When a (10$\bar{1}$0) surface slab of ZnTe (about 11 Å thick, with Se for the outermost Te) is calculated with HSE06@PBE, the theoretical smallest direct gap is 2.421 eV.
We ran PBE0@PBE on a nanosheet of monoclinic GeP (1 layer) and found that its theoretical smallest direct gap is 3.270 eV. When bulk GeP (C2/m) is measured, the band gap is 0.9 eV.
We ran hybrid DFT (HSE06) on the (100) surface of InAl2SbAs2 (Imm2) (6.3 Å film) and found that its theoretical smallest direct gap is 1.063 eV.
We ran HSEsol on the (11$\bar{2}$0) facet of rhombohedral B$_2$NP (R3m) (10.2 Å film) (remark: doubtful: the step to a band edge, which was taken from another method's bands, may not hold here) and found that its theoretical smallest direct gap is 1.548 eV.
When a sheet of ScGe2SbSe5 (P3m1) (1 layer) is calculated with DFT (r2SCAN), the theoretical smallest direct gap is 0.880 eV.
When a two-dimensional structure of ZrTiP₂Cl₂ (Pm, #6) (3 layers) is calculated with hybrid DFT (HSE06) (remark: doubtful: the run may have ended in a false, metastable or unconverged electronic or spin state), the theoretical smallest direct gap is 1.176 eV.
When a nanosheet of monoclinic ordered Sb$_2$S$_{2.5}$Se$_{0.5}$ (Cm) (1 layer) is calculated with HSE06@PBE, the theoretical smallest direct gap is 1.359 eV.
We ran PBE0@PBE on monoclinic Al$_5$InN$_6$ (C2/m) and found that its theoretical smallest direct gap is 5.389 eV.
We ran DFT (r2SCAN) on the (100) facet of orthorhombic ordered Si$_{1.5}$Ge$_{0.5}$C (Imm2) (6.4 Å film) and found that its theoretical smallest direct gap is 0.748 eV.
When the (110) facet of zinc-blende Si$_{0.5}$Ge$_{0.5}$ (F$\bar{4}$3m) (9.8 Å film, hydrogen-capped) is calculated with rSCAN, the theoretical smallest direct gap is 1.315 eV.
When half-Heusler ZrNiSn (F$\bar{4}$3m) is calculated with DFT (LDA), the theoretical smallest direct gap is 0.876 eV. In the lab, ZrNiSn (F-43m) shows a smallest direct gap of 1.0 eV (half-Heusler, single crystal, optical reflectivity with Kramers-Kronig analysis).
We ran PBEsol+D3(BJ) on the (311) facet of alpha-Sn (10.0 Å film, hydrogen-capped) and found that its theoretical smallest direct gap is 0.444 eV. In experiments on bulk Sn (α, Fd-3m), the band gap is 0.0 eV (300 K).